Simulation summary

With DFT-HSE06, we obtain for monoclinic Sc2AlN3 [C2/c, no. 15] a calculated smallest direct gap of 2.783 eV.
With DFT (LDA), we obtain for TaGa [Cmmm] a mean Fermi velocity of 5.817 10⁵ m/s.
With DFT (LDA), we obtain for orthorhombic NiGe [Pnma] (-1% biaxial strain in the (001) plane) a density of states within about 0.2 eV of the Fermi level of 0.344 states/eV per atom.
With DFT-r2SCAN, we obtain for orthorhombic MnCoPtNi [Pmmm, no. 47] a density of states within about 0.2 eV of the Fermi level of 0.514 states/eV per atom, a mean Fermi velocity of 5.210 10⁵ m/s, a spin polarisation near the Fermi level of -31.83 % and a largest spin moment on one atom of 3.846 μB.
Calculations on orthorhombic LaGaO3 [Pnma] with r2SCAN+D4 yield a calculated smallest direct gap of 4.581 eV. When it is measured, the band gap is 4.4 eV.
With DFT-HSE06, we obtain for hexagonal AgPdH3 [P6_3/mmc, no. 194] (lattice parameters set to KPdH3 values) a density of states within about 0.2 eV of the Fermi level of 0.082 states/eV per atom.
Calculations on Mg3RhAg2 [P4/mmm] with DFT-HSE06 yield an energy of formation of -0.40 eV/atom.
Calculations on orthorhombic LiSiNO [Pmmn, no. 59] with BLYP yield a mean electron mass of 0.44 m_e.
With DFT-PBEsol, we obtain for rhombohedral Cd2Zn2SSe3 [R3m, no. 160] a volume of 24.3 Å³/atom.
With DFT-r2SCAN, we obtain for Ge5S2Se2Te [R3m] (remark: doubtful: it relaxed to a cell whose proportions differ from the given one's by over 8%) an energy of formation of -0.13 eV/atom.
With DFT-PBEsol, we obtain for tetragonal Hf2PdSb3 [P-4m2, no. 115] (remark: doubtful) a Drude plasma energy (along c) of 1.720 eV and a resistivity times mean free path, ρλ (along c) of 58.20 10⁻¹⁶ Ω m².
With DFT-PBEsol, we obtain for 2H-SiC ((11-20)-plane biaxial strain: +2.4%) a static permittivity of 10.9. When unstrained SiC (phase not stated) is measured, the static permittivity is 10 (300 K).